Calculated properties

Y2C electride in R-3m
functional: RPBE
lattice constant a: 3.640 angstrom
c-axis lattice parameter: 18.560 angstrom
experiment: a = 3.617, c = 17.96 Å (anti-CdCl2 type)

Y2Fe14B in P42/mnm
functional: PBEsol
speed of sound for longitudinal waves: 5.18 km s⁻¹
speed of sound (shear): 3.12 km s⁻¹
Debye characteristic temperature: 444 K
experiment: Debye temperature 429 K (298 K)

Cs4Ge(P2Se6)2 in Pca2_1
functional: rVV10
calculated minimum direct energy gap: 0.90 eV

BaEr2ZnO5 in Pnma
functional: PBE0
total (electronic + ionic) dielectric constant: 19.0
experiment: static permittivity 16.3 (ceramic, at 9.9 GHz)

monoclinic LaPO4
functional: r²SCAN+rVV10
G (polycrystalline average): 56.0 GPa
Young's modulus of a randomly oriented polycrystal: 146 GPa
ν (polycrystalline): 0.301
stiffness matrix element C11: 262 GPa
stiffness matrix element C12: 75.8 GPa
stiffness matrix element C13: 72.4 GPa
experiment: shear modulus 58 GPa (polycrystal), Young's modulus 133 GPa (polycrystal), Poisson's ratio 0.28 (monazite)

CsCdAuS2 in Cmme
functional: r²SCAN+rVV10, corrected for spin-orbit coupling
enthalpy of formation: -0.87 eV per atom

rutile MnF2 in P4_2/mnm
functional: PBEsol+U, on the crystal relaxed again in that
remark: the highest of several in any direction
long-wavelength LO phonon frequency ω_LO: 479 1/cm

rock-salt TaC in Fm-3m
functional: SCAN
bulk modulus K: 348 GPa
experiment: bulk modulus 330 GPa (298 K, isothermal)